Tl2TeO3 (Pban): theory against experiment

Volume. Calculations give 21.44 Å³/atom with DFT (r2SCAN). In the lab it is 20.07 Å³/atom (diffraction) and 20.17 Å³/atom (298 K, diffraction).